Simulation summary

1. intermetallic TaRu in P4/mmm, (100)-plane biaxial strain: -0.5%: PBEsol+DMFT largest lasting moment of a d shell in the paramagnet 0.125 μB, largest instantaneous moment of a d shell 1.500 μB, mass enhancement of the quasiparticles 1.076
2. CdI2-type SiS2 in P-3m1: LDA energy relative to the C2/m structure -112.4 meV/atom
3. indium thallium bromide (InTlBr6) in R-3: SevenNet-0 (machine-learned potential) volume 33.8 Å³/atom
4. intermetallic VCu3 in Pmmn: PET-OMat-S (machine-learned potential) formation energy 0.15 eV/atom
5. In2Al2SbAs3 in P3m1: MACE-MPA-0 (machine-learned potential) volume 28.1 Å³/atom
6. strontium calcium copper arsenide (SrCaCu2As2) in P-3m1, uniaxial strain ε = +1.5% along [0001]: LDA density of states within about 0.2 eV of the Fermi level 0.141 states/eV per atom
7. Ba4SbO6 in R-3c: PBEsol elastic constant C33 168.1 GPa, elastic constant C44 32.13 GPa, Poisson's ratio (Hill average) 0.308, longitudinal speed of sound in a polycrystal 4.436 km/s, transverse speed of sound in a polycrystal 2.336 km/s, elastic Debye temperature 296.1 K
8. intermetallic MgPtNiIn in F-43m: r2SCAN-L volume 15.9 Å³/atom
9. 2H-cuprous aluminate in P63/mmc: PBEsol+D3(BJ) calculated smallest direct gap 2.490 eV
10. C18H12Br4 in P-1, at a pressure of 8 GPa: r2SCAN+D4 volume 9.4 Å³/atom
11. intermetallic TiGa7 in Fm-3m, (001)-plane biaxial strain: +0.5%: r2SCAN volume 16.7 Å³/atom
12. Ga2Al4P3As3 in Pm, (001)-plane biaxial strain: -1.5%, cell clamped out of plane: PBEsol electron effective mass 0.32 m_e
13. Cd4Hg2SeSTe4 in C222, (001)-plane biaxial strain: +1%: Stillinger-Weber (force field) energy relative to the unstrained cell 1.321 meV/atom, mean in-plane stress, positive in tension 0.674 GPa
14. silver copper germanide (AgCu6Ge) in P-6m2: PBEsol density of states within about 0.2 eV of the Fermi level 0.303 states/eV per atom
15. In3Ga5Se5S3 in P3m1, at a pressure of 0.5 GPa: r2SCAN+D3(BJ) hole mass (harmonic mean over directions) 0.355 m_e
16. ordered Ba0.5Ca0.5Zn in R3m: PET-MAD-S 1.6 (machine-learned potential) (remark: without LO-TO splitting) highest zone-center phonon 146 cm-1
17. NbWCN in Pm, (001)-plane biaxial strain: -0.5%: r2SCAN density of states within about 0.2 eV of the Fermi level 0.284 states/eV per atom, energy relative to the unstrained cell 0.725 meV/atom, mean in-plane stress, positive in tension -1.690 GPa
18. intermetallic Ta5WMo6 in Immm: EAM (force field) shear modulus (Hill average) 95.31 GPa, Young's modulus (Hill average) 251.2 GPa, Poisson's ratio (Hill average) 0.318, longitudinal speed of sound in a polycrystal 5.070 km/s, transverse speed of sound in a polycrystal 2.619 km/s, elastic Debye temperature 342.4 K
19. FeCo4Sn5 in P4/mmm, on the lattice of FeCo4Al5: PBEsol mean distance to the nearest neighbour 2.444 Å, mean distance from the Sn site to its 8 nearest neighbours 2.447 Å
20. cotunnite-type stannous chloride in Pnma: rev-vdW-DF2 volume 26.6 Å³/atom [measured: volume = 26.49 Å³/atom (diffraction)]
21. HfZrSi4C6 in Cm, (001)-plane biaxial strain: +2%: HSE06 calculated smallest direct gap 1.244 eV, hole mass (harmonic mean over directions) 0.939 m_e, energy relative to the unstrained cell 9.249 meV/atom, mean in-plane stress, positive in tension 6.411 GPa
22. titanium vanadium manganese sulfide (TiVMn2S8) in P1: r2SCAN+rVV10 formation energy -1.11 eV/atom
23. Hf4Pt4Zn3Cd in P-1: SCAN+rVV10 density of states within about 0.4 eV of the Fermi level 0.373 states/eV per atom
24. niobium selenide (Nb2Se) in P4/nmm, (001)-plane biaxial strain: -2%: r2SCAN+D3(BJ) density of states within about 0.2 eV of the Fermi level 0.678 states/eV per atom, energy relative to the unstrained cell 16.97 meV/atom, mean in-plane stress, positive in tension -7.081 GPa